{"formula": "ZnGaSnSb3", "sg": "Imm2, #44", "xc": "PET-OMat-S (machine-learned potential)", "volume [Å³/atom]": 32.0}
{"formula": "TiNH", "sg": "F-43m, #216", "xc": "DFT-LDA", "volume [Å³/atom]": 8.1}
{"formula": "AuZn5", "sg": "P-62m, #189", "case": "5 GPa", "xc": "HSE06 hybrid DFT", "density of states within about 0.2 eV of the Fermi level [states/eV per atom]": 0.137}
{"formula": "orthorhombic Ta3N5", "xc": "r2SCAN meta-GGA", "computed smallest direct gap [eV]": 1.818}
{"formula": "Ca2CuO2F2", "sg": "I4/mmm", "xc": "r2SCAN+rVV10", "density of states within about 0.2 eV of the Fermi level [states/eV per atom]": 0.104}
{"formula": "Al3GaTe4", "sg": "Pm-3m, #221", "xc": "DFT (PBEsol)", "formation energy [eV/atom]": -0.24}
{"formula": "HfO2", "sg": "Pca21, #29", "case": "5 GPa", "xc": "HSE06 hybrid DFT", "computed smallest direct gap [eV]": 6.341, "experiment": "HfO2 (monoclinic, P21/c) at ambient pressure: smallest direct gap 5.61 eV (powder, 300 K, diffuse reflectance)"}
{"formula": "Sn3Pt2S8Se2", "sg": "P3m1, #156", "case": "uniaxial strain ∥ [11-20]: -1%", "xc": "HSE06+D3(BJ)", "volume [Å³/atom]": 20.4}
{"formula": "Li2TiF6", "sg": "Fm-3m, #225", "xc": "vdW-DF2", "lowest optical phonon at the zone centre (negative if imaginary) [cm⁻¹]": -220.8, "onset of strong absorption (10 per μm) [eV]": 4.739, "reflectance at 589 nm [%]": 6.370, "refractive index at 589 nm": 1.675, "extinction coefficient at 589 nm": 0.000, "refractive index at 193 nm": 1.263}
{"formula": "RuRh2Al3", "sg": "P4/mmm, #123", "xc": "DFT (PBEsol)", "lowest optical phonon at the zone centre (negative if imaginary) [cm⁻¹]": 121.3, "resistivity from phonons at 300 K (in the basal plane) [μΩ cm]": 5.546, "resistivity from phonons at 300 K (along c) [μΩ cm]": 4.711, "electron-phonon coupling constant λ": 0.144, "electrons' mean free path at 300 K [nm]": 36.42}
{"formula": "SrIn2H2", "sg": "P-3m1, #164", "xc": "DFT (PBEsol)", "Poisson's ratio (Hill average)": 0.207, "longitudinal speed of sound in a polycrystal [km/s]": 3.725, "transverse speed of sound in a polycrystal [km/s]": 2.263, "elastic Debye temperature [K]": 280.3}
{"formula": "BaCa3O4", "sg": "P63/mmc, #194", "xc": "rigid-ion Morse (force field)", "shear modulus (Hill average) [GPa]": 41.64, "Young's modulus (Hill average) [GPa]": 107.3, "elastic constant C11 [GPa]": 126.4, "elastic constant C12 [GPa]": 66.48, "elastic constant C13 [GPa]": 42.64, "elastic constant C33 [GPa]": 213.6}